Formula  Space group  System  Method  Remark  Conduction band minimum below the vacuum level [eV]  experimental value
ordered Ga0.8Al0.2P  Imm2  (100) facet, 7.8 Å film  PBE  -  4.10  -
ordered In0.5Al0.5Sb  P3m1  (11-20) facet, 8.9 Å film  LDA  -  4.12  -
orthorhombic ZnGeN2  Pna21  (100) surface, 13.6 Å film  PBEsol+D3  -  4.26  -
ordered Sr0.25Ca0.75O  C2/m  (010) facet, 6.9 Å film  PBE+D3  -  1.26  -
NaAsF6  -  (001) film, about 8 Å thick (on the ordered crystal's own axes), with Cl for the outermost F  LDA  -  4.59  -
tin(IV) fluoride  I4/mmm  two-dimensional crystal, 2 layers  r2SCAN+D3(BJ)  -  6.59  -
germanium monoxide  P4/nmm  two-dimensional crystal, 3 layers  r2SCAN+rVV10  -  3.63  -
zinc-blende ZnS  -  (110) facet, 11.6 Å film  PBE  -  3.78  electron affinity 3.8 eV ((110) face, photoemission ionisation energy minus band gap)
Al2NP  P3m1  (11-20) facet, 5.2 Å film  LDA  -  4.17  -
Si2Ge2H  -  two-dimensional crystal, with F for the outermost H  PBE  -  6.63  -
GeSb2S2Te2  R3m  two-dimensional crystal, 1 layer  HSE06  -  4.87  -
TaNbO5  Pmn2_1  (100) facet, 7.6 Å film  PBEsol  -  3.99  -
RbInTe2  -  film, in (101) orientation,, about 8 Å thick, with Au for the outermost Rb  PBEsol  -  4.07  -
4H-tin disulfide  -  two-dimensional crystal, 3 layers  SCAN  -  5.37  SnS2 (P-3m1): electron affinity 4.16 eV (single crystal, 300 K, slight surface contamination, possible band bending, XPS and IPES)
ordered TaAs0.5P0.5  Imm2  (010) facet, 3.4 Å film  PBEsol  -  4.82  -
Hf2ZrS4Te2  -  two-dimensional crystal  PBE+rVV10L  -  5.04  -
Ti2N2O  Cmc21  (010) surface, 12.0 Å film  WC  -  2.32  -
ordered Sn0.5Ge0.5Sb2Te4  C2/m  two-dimensional crystal, 2 layers  LDA  -  4.50  -
HfSeS  P3m1  sheet, 2 layers  LAK  -  4.92  -
wurtzite CuCl  P63mc  (11-20) surface, 7.7 Å film  PBE+D3(BJ)  -  3.05  -
AlTaO4  I-4m2  (100) surface, 5.7 Å film  HSE06@PBE  -  3.46  -
magnesium acetylide  I4/mmm  (001) facet, 11.2 Å film  PBEsol  doubtful: the cells may differ in a second way, such as a distortion that only some of them made, so their differences needn't come from the stated change  4.59  -
Sn3SeS5  R3  sheet, 1 layer  LDA  doubtful  5.49  -
sodium aurate  C2/m  (100) facet, 6.0 Å film  PBE  -  4.55  -
cadmium germanium phosphide chalcopyrite  -  (110) facet, 10.1 Å film  PBE  -  4.42  CdGeP2 (chalcopyrite, I-42d): electron affinity 3.98 eV
In2GaP3  Imm2  (100) surface, 6.0 Å film  HSE06@PBE  -  4.50  -
SrAgAs  P6_3/mmc  (11-20) facet, 8.9 Å film  r2SCAN  -  3.25  -
ordered Sn0.25Si0.25Ge0.5  P6_3mc  (10-10) facet, 14.3 Å film, hydrogen-capped  PBEsol  -  3.99  -
Ge3SSeTe  Cm  (010) facet, 8.0 Å film  rev-vdW-DF2  -  4.38  -
ordered Sn0.5Si0.5O2  P-42_1m  (100) facet, 9.1 Å film  PBE  -  5.54  -
NaCoOTe  R3m  (11-20) surface, 6.5 Å film  PBEsol  doubtful: the cells may differ in a second way, such as a distortion that only some of them made, so their differences needn't come from the stated change  3.86  -
Na2HgO2  I4/mmm  (110) facet, 4.9 Å film  PBE  -  2.69  -